{"formula": "(C4H8O2)(Br2)", "sg": "C2/m, monoclinic", "xc": "r2SCAN", "atomic volume [Å3/atom]": 11.5}
{"formula": "SnP2Se6", "sg": "R3, rhombohedral", "xc": "r²SCAN+rVV10", "atomic volume [Å3/atom]": 26.0}
{"formula": "Li3Si", "sg": "Cmmm, orthorhombic", "xc": "PBE", "atomic volume [Å3/atom]": 16.3}
{"formula": "SrZn2N2", "sg": "P-3m1", "xc": "r2SCAN", "atomic volume [Å3/atom]": 13.4}
{"formula": "ZrNiGa", "sg": "Pnma", "case": "no spin", "xc": "PBE", "atomic volume [Å3/atom]": 16.0}
{"formula": "AuCsO2", "sg": "Cmcm, orthorhombic", "xc": "PBE", "atomic volume [Å3/atom]": 26.0}
{"formula": "Tl3CsTe4", "sg": "I422, tetragonal", "xc": "r²SCAN+rVV10", "atomic volume [Å3/atom]": 36.1}
{"formula": "cubic perovskite rubidium tantalate", "xc": "r²SCANh", "atomic volume [Å3/atom]": 13.0, "experiment": "RbTaO3 (C2/m): volume 16.53 Å³/atom (diffraction)"}
{"formula": "Tl4Mg5Gd3", "sg": "P2/m, monoclinic", "xc": "LDA", "atomic volume [Å3/atom]": 23.5}
{"formula": "Rb2MgCdF6", "sg": "P4/mmm", "xc": "r2SCAN", "atomic volume [Å3/atom]": 15.4}
{"formula": "Cu9K2S8", "sg": "Immm, orthorhombic", "xc": "r2SCAN", "atomic volume [Å3/atom]": 17.8}
{"formula": "AuAgRb2", "sg": "Fm-3m, cubic", "xc": "r2SCAN", "atomic volume [Å3/atom]": 36.0}
{"formula": "TiPO3F3", "sg": "P-1", "case": "no spin", "xc": "r²SCAN+rVV10", "atomic volume [Å3/atom]": 12.6}
{"formula": "Fe2Na3O5", "sg": "P21, monoclinic", "xc": "r²SCAN+U", "atomic volume [Å3/atom]": 14.0}
{"formula": "Fe4CaP4", "sg": "P4/mmm, tetragonal", "xc": "r²SCAN+rVV10", "atomic volume [Å3/atom]": 15.4}
{"formula": "sodium tetrachloroferrate", "sg": "P212121, orthorhombic", "xc": "r²SCAN+rVV10", "atomic volume [Å3/atom]": 24.9, "experiment": "volume 26.45 Å³/atom (diffraction)"}